Calculated properties

Co$_2$BaH$_6$ (P6/mmm, No. 191) by DFT (PBEsol) => E$_{form}$ -0.28 eV per atom
Co$_5$Zr (F$\bar{4}$3m, No. 216) by hybrid DFT (HSE06) => magnetic moment per atom 1.34 μB per atom
S2As2O9 (P21/c), at 1.5 GPa by optB88-vdW (remark: doubtful: the result may have an error that comes from the set-up or the analysis) => average electron effective mass 1.67 m_0
Cu$_2$Ag$_7$ (I4/mmm, No. 139) by BEEF-vdW (remark: doubtful: it includes the strain energy of another functional's geometry) => E$_{form}$ 0.07 eV per atom
UAu2 (P6/mmm) by PET-OMat-S (machine-learned potential) (remark: not the ground state) => V/N 20.7 Å^3/atom [experiment: volume = 20.31 Å³/atom (diffraction)]
Hg$_3$BeS$_4$ (P$\bar{4}$3m, No. 215), at 1 GPa by rSCAN => harmonic average of the effective mass of holes over crystal directions 0.867 m_0, median optical transition energy 4.841 eV
Al$_4$Fe$_5$Cr (P4/mmm, No. 123) by SevenNet-l3i5 (machine-learned potential) => V/N 11.7 Å^3/atom
Cd$_5$FeZr$_6$ (Immm, No. 71) by DFT-LDA => density of electronic states g(E) within roughly 0.4 eV on either side of the Fermi level 0.809 states/eV per atom